DFT results

Q: What does CHGNet 0.3.0 (machine-learned potential) give for pyrochlore Ca2Ta2O7 (+0.75% biaxial strain parallel to (111))?
A: The average volume per atom is 13.5 Å³ per atom.
As measured, unstrained Ca2Ta2O7 (Fd-3m) has a volume of 12.67 Å³/atom (diffraction).

Q: What does DFT (r2SCAN) give for PtP2 (space group C2/c)?
A: The average volume per atom is 16.9 Å³ per atom.
As measured, PtP2 (Pa-3) has a volume of 15.40 Å³/atom (diffraction).

Task: estimate the DFT-PBEsol result for ZrMoC2 (space group P4/mmm).
Answer: unit cell dimension a 3.183 angstrom, c 4.460 angstrom, mass per unit volume 7.761 g/cm³, mean nearest-neighbor separation 2.230 angstrom, distance from carbon to the closest atom in its first coordination shell 2.230 angstrom and largest C–ligand distance in the first coordination shell 2.251 angstrom

Task: estimate the SevenNet-0 (machine-learned potential) result for Mn6NaZnN2 (space group P4/mmm).
Answer: average volume per atom 12.4 Å³ per atom

Task: estimate the DFT-PBE result for BaSrHf2O6 (space group I-42m) (+2% biaxial strain in (110), no Poisson relaxation).
Answer: mean nearest-neighbor separation 2.252 angstrom, distance from hafnium to the closest atom in its first coordination shell 2.099 angstrom and largest Hf–ligand distance in the first coordination shell 2.150 angstrom

Q: What does DFT-PBE give for CoNi2Cu (space group P2/m) (uniaxially strained by -1.6% along [010])?
A: The calculated band gap is 0.00 eV.

Task: estimate the DFT-PBE result for CdHgTe2 (space group R-3m).
Answer: calculated band gap 0.00 eV

Q: What does DFT-PBE give for rutile MgF2 (+3% biaxial strain in (001), no Poisson relaxation)?
A: The mean nearest-neighbor separation is 2.036 angstrom, the distance from fluorine to the closest atom in its first coordination shell is 2.036 angstrom and the largest F–ligand distance in the first coordination shell is 2.082 angstrom.

Q: What does TASK give for SnPtS4 (space group P2/m)?
A: The calculated band gap is 1.06 eV.

Task: estimate the DFT-PBE result for HfVSi2 (space group Pmmm).
Answer: electronic density of states near the Fermi level (within about 0.2 eV) 0.735 states/eV per atom, Fermi velocity averaged over the Fermi surface 3.823 10⁵ m/s, Hill shear modulus 56.90 GPa, E_Hill 150.1 GPa, ν_VRH 0.319 and longitudinal acoustic velocity (polycrystalline average) 5.258 km/s

Q: What does PBE+U give for Ca3Co3B4O12 (space group R3)?
A: The highest spin magnetic moment among all atomic sites is 2.700 Bohr magnetons.

Q: What does DFT-PBE give for HfZrGeSiS8 (space group I-4)?
A: The average volume per atom is 19.3 Å³ per atom.

Task: estimate the GFN1-xTB (tight binding) result for zinc-blende AlP.
Answer: bulk modulus K 69 GPa
As measured, AlP (F-43m) has a bulk modulus of 95 GPa.

Q: What does DFT (LDA) give for Mg2SiGeO6 (space group R3) (+0.5% biaxial strain in the (0001) plane)?
A: The unit cell dimension a is 4.845 angstrom, the c is 13.45 angstrom, the mass per unit volume is 4.468 g/cm³, the mean nearest-neighbor separation is 1.845 angstrom, the distance from silicon to the closest atom in its first coordination shell is 1.769 angstrom and the largest Si–ligand distance in the first coordination shell is 1.839 angstrom.

Q: What does optB88-vdW give for W2Mo2Se7Te (space group Pm)?
A: The calculated band gap is 0.87 eV.

Q: What does PET-OMat-S (machine-learned potential) give for CuAu2In3 (space group P3m1) (remark: doubtful: it relaxed to a cell whose proportions differ from the given one's by over 8%)?
A: The formation energy from the elements is -0.01 eV atom⁻¹.

Q: What does SCAN give for GeSiO4 (space group F-43m)?
A: The calculated band gap is 5.02 eV.

Task: estimate the rev-vdW-DF2 result for Ge2SSe (space group Pmn21) (+2.4% biaxial strain in (010), no Poisson relaxation).
Answer: electron band mass 0.28 mₑ

Task: estimate the GLLB-SC result for an ultrathin sheet of Mo2SSe3.
Answer: electron band mass 0.48 mₑ

Task: estimate the Stillinger-Weber (force field) result for CdZn2Te3 (space group I-4m2).
Answer: average volume per atom 30.2 Å³ per atom

Q: What does DFT-PBE give for W3Al (space group Immm) (uniaxially strained by +2.4% along [001])?
A: The electronic density of states near the Fermi level (within about 0.2 eV) is 0.680 states/eV per atom, the Fermi velocity averaged over the Fermi surface is 3.916 10⁵ m/s, the strain energy per atom is 7.091 meV atom⁻¹ and the applied uniaxial stress (σ > 0 for tension) is 6.038 GPa.

Task: estimate the Stillinger-Weber (force field) result for Cd3ZnTe4 (space group P3m1).
Answer: C44 17.02 GPa

Task: estimate the PBE+D3(BJ) result for PbSnO2 (space group P4mm).
Answer: electron band mass 0.26 mₑ

Q: What does DFT-PBE give for Pb2ZnCl6 (space group I4/mmm)?
A: The electron band mass is 0.43 mₑ.

Q: What does DFT-PBE give for LaNiLi (space group P-62m) (-3.6% uniaxial strain along [0001])?
A: The unit cell dimension a is 7.395 angstrom, the c is 3.918 angstrom, the mass per unit volume is 5.491 g/cm³, the mean nearest-neighbor separation is 2.790 angstrom, the distance from lanthanum to the closest atom in its first coordination shell is 2.971 angstrom and the largest La–ligand distance in the first coordination shell is 3.319 angstrom.

Q: What does DFT-PBE give for NiZnO2 (space group P1) (remark: doubtful: the gap is so narrow that the bands may be inverted)?
A: The electron band mass is 0.26 mₑ.

Q: What does DFT (r2SCAN) give for Zr3SiO8 (space group P4/mmm)?
A: The average volume per atom is 10.3 Å³ per atom.

Q: What does DFT (LDA) give for Li2NbTaO6 (space group R3) (on the lattice of Li2NbBiO6)?
A: The calculated band gap is 4.05 eV.

Task: estimate the DFT-PBE result for Ge2STe (space group P4/mmm) (pressure: 1.5 GPa).
Answer: relative volume variation -2.597 %

Q: What does DFT-PBE give for CoPtCuNi (space group P4mm) (fixed CoPtPdNi cell)?
A: The magnetization M is 0.62 μB/atom.

Task: estimate the HSE06@PBE result for SnSi3 (space group P3) (fixed GeSi3 cell).
Answer: calculated E_g (direct) 1.097 eV

Q: What does DFT-PBE give for Al3PAsSb (space group P3m1)?
A: The formation energy from the elements is -0.37 eV atom⁻¹.